Calculations on Pb substituting for Ag (site 1 of 7) in Au3Ag7In2 in P3m1 (1 in 28) with r²SCAN (remark: doubtful: the cells may differ in a second way, such as a distortion that only some of them made, so their differences needn't come from the stated change) yield a lattice constant a of 2.976 Å, a lattice constant c of 29.64 Å, a mean distance from the doped site to its 12 nearest neighbours of 3.247 Å and a change in volume per atom of 3.229 %.

With r2SCAN+SOC, we obtain for the (0001) surface plane of AuPt2Te3 in P-3m1 (15.3 Å thick film) (remark: doubtful: it includes the strain energy of another functional's geometry) a surface energy of 0.2 J/m².

Calculations on a B_i^{0} center in P2Pt2SrY in P-3m1 (24-atom cell, chemical potentials of the pure elements) with PBEsol yield a defect formation energy of 1.7 eV.

Calculations on cubic perovskite O3RbU with TASK yield a largest spin moment on one atom of 1.152 μB. Experimentally, O3RbU (Pm-3m) has an ordered moment of 0.2 μB (for U, low-temperature neutron powder diffraction).

With r²SCAN, we obtain for BeRu4Sn7 in Imma (two widely spaced dopants) a density of states within about 0.4 eV of the Fermi level of 0.594 states/eV per atom.

Calculations on the (1 0 0) surface plane of Cu3In in I4/mmm (7.6 Å thick film) with r²SCAN (remark: doubtful) yield a density of states within about 0.2 eV of the Fermi level of 0.312 states/eV per atom.

With PBEsol, we obtain for the (1 1 0) surface plane of In3S2Se2 in C2/m (7.4 Å thick film) a work function of 5.0 eV.

With HSE06, we obtain for MgPb4Se5 in C2/m a computed band gap of 1.0 eV.